DFT results

Crystal & Symmetry & Case & Theory & Remark & Result & experiment \\
\hline
L10 FePt & - & - & DFT (r2SCAN) & - & bulk modulus 218 GPa & FePt (L1_0 tetragonal, P4/mmm): bulk modulus = 231 GPa (300 K, high-pressure synchrotron powder XRD) \\
BaY$_2$O$_4$ & Pnma & - & r2SCAN+rVV10 & - & formation energy -3.7 eV per atom & - \\
In4Se3S & P63mc & - & derived from AMSET without the carriers' screening of phonons (r2SCAN's bands fitted to HSE06's, with spin-orbit coupling), and from the phonons' Boltzmann equation (r2SCAN+rVV10) & - & peak figure of merit with electrons at 900 K for the lattice scaled from 300 K 0.18 & - \\
AlSiO$_3$ & P$\bar{3}$1m & - & ensemble Monte Carlo (on r2SCAN's valleys corrected by HSE06) & - & electron mobility along the field by Monte Carlo 35 cm²/(V s); mean energy of electrons at 100 kV/cm 0.043 eV; mean velocity of electrons over their first 50 nm at 100 kV/cm 0.27 10⁷ cm/s; drift velocity of electrons at 100 kV/cm 0.28 10⁷ cm/s & - \\
HfZrRu$_2$ & Fm$\bar{3}$m & - & anisotropic Eliashberg theory in r2SCAN & - & superconducting temperature by anisotropic Eliashberg theory in r2SCAN 0.0 K & - \\
kutnahorite (CaMn(CO$_3$)$_2$) & - & - & r2SCAN+U & - & net magnetic moment 0.0 μB per atom & - \\
hexagonal Laves phase TaCr$_2$ & - & (21$\bar{3}$0) surface, no spin & DFT (r2SCAN) & - & surface energy 3.5 J/m² & - \\
TiVC2 & R-3m & - & DFT (r2SCAN) & - & logarithmic mean energy of the phonons that couple in r2SCAN 36.7 meV; London penetration depth without defects in r2SCAN 51 nm; coherence length without defects in r2SCAN 85 nm; spread of the superconducting gap over the Fermi surface in r2SCAN 63 %; product of λ and the phonons' mean square energy in r2SCAN 1271 meV² & - \\
LaCoNiAs$_2$ & I$\bar{4}$m2 & - & DFT (r2SCAN) & - & shear modulus 51 GPa; Young's modulus 130 GPa & - \\
LuSbS$_3$ & P2$_1$/m & - & r2SCAN+D4 & - & density 5.31 g/cm³; energy above competing phases 48 meV/atom & - \\
TiCu2P & I41/amd & - & r2SCAN, from the Fermi surface & - & mean plasma frequency 3.12 eV & - \\
Ba$_2$VO$_4$ & P2$_1$/c & - & HSE06, on the structure from r2SCAN+U, of the electrons alone, at long wavelengths & - & refractive index in HSE06 1.922; birefringence in HSE06 0.052 & - \\
MgAg$_3$ & I4/mmm & - & isotropic Eliashberg theory in r2SCAN & - & superconducting temperature by isotropic Eliashberg theory 0.0 K & - \\
TaNb12Al3 & Pmmm & - & DFT (r2SCAN) & - & shear modulus 59 GPa; Young's modulus 158 GPa & - \\
CaNi$_2$Ge$_2$ & I4/mmm & - & Meep, on r2SCAN & - & contrast of the mask's dense lines 96.2 %; mask's difference in best focus between two pitches 6.2 nm & - \\
CaBiTaO5 & Pbca & - & hybrid DFT (HSE06) & - & computed band gap 4.4 eV & - \\
Y$_2$PdSe & Cmcm & - & r2SCAN+rVV10 & - & net magnetic moment 0.0 μB per atom & - \\
Mg$_3$Rh$_4$Al & Im$\bar{3}$m & - & DFT (r2SCAN) & - & volume 14 Å³ per atom & - \\
InSn$_3$ & I4/mmm & - & DFT (r2SCAN) & - & width of the hyperbolic range of photon energy 0.00 eV; chroma C* 2; lightness L* 94; redness a* -2; yellowness b* -1; least plasma energy over polarisations 10.05 eV & - \\
zinc blende BeTe & - & - & evGW0 from r2SCAN & - & least direct gap by evGW0 5.18 eV & smallest direct gap = 4.2 eV \\
CrTi$_4$N$_5$ & I4/m & double counting: fixed, bands: r2scan, kelvin: 600 & r2SCAN+DMFT at 600 K with a fixed double counting & - & resistivity's change with a tenth of the assumed scattering rate 49 % & - \\
Mg$_2$CdZnS$_4$ & Pmn2$_1$ & - & hybrid DFT (HSE06) & - & computed band gap 3.6 eV & - \\
rock-salt CaO & Fm-3m & - & DFT (r2SCAN) & - & lattice thermal conductivity in its best direction at 300 K by the Boltzmann equation in r2SCAN 28.21 W/(m K) & - \\
Ba$_4$In$_2$N & I4$_1$/amd & - & DFT (r2SCAN) & the magnetic order is undecided & largest atomic moment 0.10 μB; magnetisation 0.04 T; size of the spin polarisation at Fermi level 66 % & - \\